Computed values

HSE06 predicts that ordered Sn0.25Ge0.75Se0.5Te0.5 [Pm] has a calculated electronic band gap of 0.7 eV.
TASK predicts that ordered ZrGe0.5Si0.5O4 [I-4] has a calculated electronic band gap of 5.4 eV.
HSE06 gives orthorhombic-I hafnium oxide a calculated electronic band gap of 5.6 eV. Measurements on HfO2 (phase not stated) find a band gap of 5.8 eV (approximate value).
PBE0@PBE predicts that a 2D sheet of Al2In3GaSe6 has a calculated electronic band gap of 3.3 eV.
PBE predicts that ordered Ga0.5Al0.5Sb0.5As0.5 [I212121] has a calculated electronic band gap of 0.6 eV.
HSE06@PBE gives a 2D sheet of rhombohedral molybdenum disulfide (2L) (remark: doubtful: the step to a band edge, which was taken from another method's bands, may not hold here) a calculated electronic band gap of 1.8 eV.
rev-vdW-DF2 gives a 2D sheet of NbWSe4 [C2/m] (1-layer-thick film) a calculated electronic band gap of 0.0 eV.
HSE06@PBE predicts that a (001) slab of argutite (germanium dioxide) (5.8 Å thick layer) has a calculated electronic band gap of 4.2 eV. Experiment gives bulk GeO2 (rutile, P42/mnm) a band gap of 4.68 eV (10 K, optical absorption).
HSE06 predicts that MgPbO3(11-20) [R3c] (10.8 Å thick layer) has a calculated electronic band gap of 2.0 eV.
HSE06 predicts that Cs2TiCl4Br2 [Imm2] has a calculated electronic band gap of 2.8 eV.
HSE06 gives Ge2SiCN4O2 [P1] a calculated electronic band gap of 5.2 eV.
PBE gives a thin (010)-oriented layer of Zn2Al3 (~14 Å slab cut parallel to {110} of the cubic parent structure, with In occupying the outermost Al sites) a calculated electronic band gap of 0.0 eV.